Simulation summary

hexagonal niobium diboride, at 4 GPa | rev-vdW-DF2 | volume per atom 9.1 Å^3/atom
LaYS2 (P4/mmm) | PET-OMAD-S (machine-learned potential) | compression modulus 96 GPa
K4ClF3 (Pm-3m) | LAK (remark: doubtful: it includes the strain energy of another functional's geometry) | KCl–KF mixing energy (Fm-3m endmembers as reference) 120.4 meV atom⁻¹
beryllium telluride (BeTe) (F-43m), at 4 GPa | GW (G₀W₀@LDA) | computed E_gap 2.61 eV; vs lab value: BeTe (F-43m) at ambient pressure: band gap 2.8 eV (indirect)
GeSSe (P3m1) | r²SCAN+D3(BJ) | formation energy per atom -0.24 eV atom⁻¹
A15 Mo3Al (Pm-3n) | DFT-LDA | volume per atom 14.6 Å^3/atom
shandite Ni3Sn2S2 | r2SCAN meta-GGA | volume per atom 16.3 Å^3/atom; vs lab value: volume 16.19 Å³/atom (diffraction)
MgS (P63mc) | DFT (PBEsol) | Voigt–Reuss–Hill shear modulus 18.13 GPa | Hill-averaged Young's modulus 49.29 GPa | C11 84.81 GPa | C12 50.35 GPa | C13 41.60 GPa
TaTiC2 (R-3m) | rev-vdW-DF2 | density of states within about 0.2 eV of the Fermi energy 0.293 states/eV per atom | mean magnitude of the group velocity on the Fermi surface 6.782 10⁵ m/s
SrRh2Ge2 (I4/mmm) | r2SCAN meta-GGA | crystallographic density Dx 7.624 g cm⁻³ | mean nearest-neighbour distance 2.619 Å | lattice parameter a 4.194 Å | lattice parameter c 10.87 Å | mean distance d_avg of the 16 nearest atoms from the Sr site 3.367 Å; vs lab value: a = 4.193, c = 10.724 Å (ThCr2Si2 type, X-ray powder diffraction)
zinc-blende gallium phosphide | PET-OMAD-S (machine-learned potential) | Voigt–Reuss–Hill shear modulus 45.04 GPa | Hill-averaged Young's modulus 113.4 GPa | C11 119.0 GPa | C12 58.14 GPa | C44 58.58 GPa | ν_VRH 0.259; vs lab value: shear modulus 56.5 GPa, Young's modulus 139 GPa (polycrystal, 298 K), C11 143.9 GPa (zinc blende), C12 62.03 GPa (zinc blende, 300 K), C44 70.47 GPa (single crystal, 300 K), Poisson's ratio 0.31 (single crystal)
fluorite calcium fluoride, -1.5% biaxial strain in the (001) plane | DFT (PBE) | volume per atom 13.6 Å^3/atom; vs lab value: unstrained CaF2 (Fm-3m): volume 13.59 Å³/atom (298 K, diffraction)